First-principles data

Q: What does MGGAC give for C3H9ClSi (P21/m, #11)?
A: The electron band mass is 0.55 m0.

Task: estimate the DD-RSH-CAM result for LiGaCl4 (I-4) (at 0.5 GPa).
Answer: computed band-gap energy 8.67 eV

Q: What does r2SCAN meta-GGA give for MoW5Ir4Ni2 (Cm, #8) (+2.4% biaxial strain in (001), no Poisson relaxation) (remark: doubtful)?
A: The elastic strain energy is 33.11 meV per atom.

Task: estimate the PET-OMAD-S (machine-learned potential) result for Sc2TeS (P4/mmm) (remark: without LO-TO splitting).
Answer: highest phonon wavenumber at q = 0 (without LO–TO splitting) 302 cm⁻¹

Q: What does DFT-LDA give for Xe (Fm-3m, #225) (at p = 2 GPa)?
A: The electron band mass is 0.32 m0.

Q: What does DFT-LDA give for ordered Sr0.5Ba0.5O2 (C2/m, #12) (remark: doubtful: it includes the strain energy of another functional's geometry)?
A: The formation energy is -2.21 eV/atom.

Q: What does PET-OMat-S (machine-learned potential) give for MgCd2ZnTe4 (R3m, #160) (ordered, space group R3m, 30% unlike pairs)?
A: The c44 is 11.95 GPa, the largest normal-mode wavenumber at the simulation cell's Brillouin-zone center is 261.0 cm⁻¹, the relative energy vs. the R3m ordering with 40% heteroatomic pairs is 0.973 meV per atom, the Voigt-Reuss-Hill Poisson ratio ν_VRH is 0.329, the polycrystalline longitudinal sound velocity is 3.289 km/s and the speed of sound (shear waves, polycrystal) is 1.659 km/s.

Q: What does PET-OMAD-S (machine-learned potential) give for orthorhombic-I HfO2 (Pbca, #61) (uniaxial strain ε = +1% along [100])?
A: The volume is 10.9 Å^3/atom.
Measurements on unstrained HfO2 (Pbca) find a volume of 11.04 Å³/atom (diffraction).

Task: estimate the r2SCAN meta-GGA result for CsGaCdCl6 (P312, #149).
Answer: volume 32.1 Å^3/atom

Q: What does HSEsol give for InB3N2Sb2 (Pmm2, #25) (constrained to the InB3N2As2 lattice)?
A: The computed band-gap energy is 0.20 eV.

Q: What does Stillinger-Weber (force field) give for HgZn3S2Se2 (Pmm2)?
A: The G_VRH is 24.07 GPa, the Young's modulus (Voigt–Reuss–Hill average) is 64.81 GPa, the Voigt-Reuss-Hill Poisson ratio ν_VRH is 0.346, the polycrystalline longitudinal sound velocity is 4.237 km/s, the speed of sound (shear waves, polycrystal) is 2.054 km/s and the elastic Debye temperature θD is 243.4 K.

Task: estimate the r2SCAN meta-GGA result for InAl3P3Sb (Pmm2) (+2% uniaxial strain along [001], other dimensions held).
Answer: elastic strain energy 3.202 meV per atom and axial stress under uniaxial loading (tensile positive) 2.168 GPa